Computed values

1. K2CaC2O6 (space group R-3m): PBEsol volume 13.6 Å³/atom; vs experiment: volume 13.80 Å³/atom (diffraction)
2. Ga2SbAs (space group P-4m2), +1.5% biaxial strain in the (100) plane: MACE-MPA-0 (machine-learned potential) volume 27.2 Å³/atom
3. monoclinic SnSi₅Ge₆ (space group C2, No. 5), (010) in-plane biaxial strain of -1%: PBE volume 23.0 Å³/atom
4. tetragonal BaMnSb₂ (space group I4/mmm, No. 139): PBEsol volume 28.7 Å³/atom; vs experiment: volume 31.22 Å³/atom (diffraction)
5. tetragonal Pb₃Ti₂SnO₉ (space group P4/mmm, No. 123), at 3 GPa: CHGNet 0.3.0 (machine-learned potential) volume 12.9 Å³/atom
6. tetragonal Fe₃Co (space group P4/mmm, No. 123): PBE volume 11.5 Å³/atom
7. orthorhombic ordered Mg₀.₂₅Cd₀.₂₅Hg₀.₅Te (space group Pmm2, No. 25), uniaxial strain ε = -1.5% along [001]: PBE volume 36.0 Å³/atom
8. rock-salt SnSe (space group Fm-3m), +0.8% biaxial strain in the (001) plane: PBE volume 28.6 Å³/atom; vs experiment: unstrained SnSe (Fm-3m): volume 27.27 Å³/atom (diffraction)
9. NaBe2BO3F2 (space group R32), at 5 GPa: PET-MAD-S 1.6 (machine-learned potential) volume 8.6 Å³/atom; vs experiment: NaBe2BO3F2 (C2) at ambient pressure: volume 10.66 Å³/atom (diffraction)
10. hcp Ta (space group P63/mmc): PET-OMat-S (machine-learned potential) volume 18.8 Å³/atom; vs experiment: Ta (P-421m): volume 18.34 Å³/atom (diffraction)
11. rhombohedral PbCdSeTe (space group R3m, No. 160), uniaxial strain ε = +0.8% along [0001]: r2SCAN volume 28.7 Å³/atom
12. scheelite-type yttrium vanadate: PET-OMAD-S (machine-learned potential) volume 11.6 Å³/atom; vs experiment: YVO4 (I41/amd): volume 13.28 Å³/atom (diffraction)